Calculated properties

AsIn3P2 [No. 8] was studied in LAK, where its hole effective mass m_h* harmonically averaged over directions equals 0.228 mₑ.
A neutral Nb vacancy (V_Nb) in Co4NbTi [No. 216] (supercell of 24 atoms) was studied in PBEsol, where its mean outward displacement of first-shell atoms from the defect site equals -0.053 angstrom and its largest atomic shift in the host crystal equals 0.348 angstrom.
Within PBE, Hg on the Ga site (Hg_Ga) in Cu6GaTi [No. 123] (site fraction 1/4) is found to have a DOS near E_F (about ±0.4 eV) of 0.629 states/eV per atom.
NaMgF3 [Pnma] was studied in SevenNet-l3i5 (machine-learned potential), where its enthalpy of formation equals -3.28 eV atom⁻¹. As measured, NaMgF3 (Pnma) has a formation enthalpy of -1702 kJ/mol, or -3.527 eV/atom (powder, 298 K, precipitation calorimetry).